Computed values

Na3TeF [Pm-3m, No. 221] | r2SCAN | volume 20 Å³ per atom
BaMgTe2 [R3m, No. 160] | r2SCAN | volume 34 Å³ per atom
V2Se [P4/nmm, No. 129], in the unit cell of V2Te | LDA (VWN) | density of states within about 0.2 eV of the Fermi level 0.886 states/eV per atom
BaIrCuZn [R3m, No. 160] | v2-sregTM | computed band gap 0.0 eV
SrAgIn2Ge [I4mm] | r2SCAN+SOC | formation energy -0.4 eV per atom
SrPbBr4 [P4/mmm, No. 123] | PBEsol (remark: doubtful) | hole mass (harmonic mean over directions) 0.956 m_e
Li3Te [Pm-3m, No. 221] | HISS+SOC | volume 18 Å³ per atom
SnGe2C [R3m], at 6 GPa | r2SCAN+SOC | volume 18 Å³ per atom
zinc-blende mercury(II) sulfide, uniaxial [001] strain of -1% | HSEsol | computed smallest direct gap 0.313 eV | energy relative to the unstrained cell 0.446 meV/atom | uniaxial stress, positive in tension -0.470 GPa [lab value: HgS (F-43m): optical gap = 0.54 eV (film, absorption edge from transmission and reflection)]
In7As2Sb5 [R3m, No. 160], uniaxial [11-20] strain of +0.75% | PET-MAD-S 1.6 (machine-learned potential) | lowest optical phonon at the zone centre (negative if imaginary) 20.77 cm⁻¹
Ba3SrAsBiO [Imm2] | SevenNet-l3i5 (machine-learned potential) | bulk modulus 24 GPa
scheelite SrWO4 [I41/a], -1.5% uniaxial strain along [110] | MACE-MPA-0 (machine-learned potential) | volume 15 Å³ per atom